elpasolite Cs2NaBiCl6: theory against experiment

Band gap. Measurements give 3.42 eV (optical gap, UV-vis absorption) and 3.1 eV (optical gap, powder, diffuse reflectance). Calculations give 5.30 eV with DD-RSH-CAM with spin-orbit coupling, on the r²SCAN+rVV10 structure, 5.68 eV with r²SCAN0, 6.16 eV with G0W0@r²SCAN, on the r²SCAN+rVV10 structure, 4.19 eV with DFT-r2SCAN, 4.79 eV with r²SCANh, on the r²SCAN+rVV10 structure, 4.66 eV with HSE06@PBE, 5.38 eV with PBE0, 5.88 eV with G0W0@PBE, on the r²SCAN+rVV10 structure, 4.69 eV with DFT-HSE06, 3.67 eV with DFT-PBEsol, 3.71 eV with AM05, 3.21 eV with r²SCAN with spin-orbit coupling, on the r²SCAN+rVV10 structure, 4.78 eV with r²SCANh and 4.83 eV with mBJ, on the r²SCAN+rVV10 structure.

Volume. Experiment gives 31.87 Å³/atom (298 K, diffraction). Calculations give 32.12 Å³/atom with PBE+D3, 33.79 Å³/atom with DFT-PBE, 32.1 Å³/atom with PET-OMat-S+D3(BJ) (machine-learned potential), 29.26 Å³/atom with DFT (LDA), 31.81 Å³/atom with rev-vdW-DF2, 31.6 Å³/atom with HSEsol, 31.53 Å³/atom with DFT-PBEsol, 32.89 Å³/atom with revPBE+D3, 32.03 Å³/atom with r²SCAN0, 32.17 Å³/atom with DFT-r2SCAN, 33.04 Å³/atom with PBE0, 31.45 Å³/atom with r²SCAN+D3, 31.72 Å³/atom with r²SCAN-L and 33.1 Å³/atom with DFT-HSE06.

Lattice constant a. In the lab it is 10.843 Å (298 K, diffraction) and 10.839 Å (cubic double perovskite, single crystal, 300 K, X-ray diffraction). Calculations give 10.87 Å with PBE+D3, 10.87 Å with DFT-r2SCAN, 10.84 Å with rev-vdW-DF2, 10.81 Å with DFT-PBEsol, 10.98 Å with DFT-HSE06, 11.06 Å with DFT-PBE, 10.86 Å with vdW-DF-cx, 10.88 Å with r²SCANh, 10.97 Å with PBE0, 11.34 Å with revPBE, 10.82 Å with optB86b-vdW, 10.98 Å with revTPSS, 10.82 Å with SCAN and 10.55 Å with DFT (LDA).